Computed values

Within PET-OMAD-S (machine-learned potential), tetragonal Hf₂Sb₃Sn in P4̄m2, #115 (remark: without LO-TO splitting) is found to have a top zone-centre optical mode of 198 1/cm.
alpha-CuInSe₂ (under uniaxial strain of +0.8% in the [110] direction) was studied in r2SCAN (remark: without LO-TO splitting), where its top zone-centre optical mode equals 209 1/cm. In experiments on unstrained CuInSe2 (I-42d), the highest zone-centre phonon is 212 cm⁻¹ (unpolarised far-infrared reflectivity).
Within PET-MAD-S 1.6 (machine-learned potential), AlC₂Ta₃ MAX phase (P = 16 GPa) (remark: without LO-TO splitting) is found to have a top zone-centre optical mode of 713 1/cm.
cubic perovskite BaMoO₃ in Pm3̄m, #221 (under uniaxial strain of -0.5% in the [001] direction) was studied in HSE06 (remark: without LO-TO splitting), where its top zone-centre optical mode equals 555 1/cm.
Within PBEsol, monoclinic Ge₅SiSn₂ in Cm, #8 (remark: without LO-TO splitting) is found to have a top zone-centre optical mode of 369 1/cm.
tetragonal CeIrSi₃ in I4mm, #107 (constrained to the LuIrSi₃ lattice) was studied in SevenNet-0 (machine-learned potential) (remark: without LO-TO splitting), where its top zone-centre optical mode equals 389 1/cm.
Within r2SCAN, orthorhombic Bi₂OS₂ in Ibam, #72 (sheared by +1.5% between the [100] and [001] axes) (remark: without LO-TO splitting) is found to have a top zone-centre optical mode of 448 1/cm.
monoclinic Al₃As₂InN₂ in Cm, #8 was studied in MACE-MPA-0 (machine-learned potential) (remark: without LO-TO splitting), where its top zone-centre optical mode equals 628 1/cm.
monoclinic CsI₂ in C2/m, #12 was studied in PBEsol (remark: without LO-TO splitting), where its top zone-centre optical mode equals 159 1/cm.
Within MACE-MPA-0 (machine-learned potential), hexagonal GaInS₃ in P6₃/mmc, #194 (remark: without LO-TO splitting) is found to have a top zone-centre optical mode of 331 1/cm.
NiAu2CuSn2 in Immm was studied in PBEsol (remark: without LO-TO splitting), where its top zone-centre optical mode equals 193 1/cm.
Within r2SCAN, tetragonal Cs₃RbTe₂ in P4̄m2, #115 (remark: without LO-TO splitting) is found to have a top zone-centre optical mode of 79 1/cm.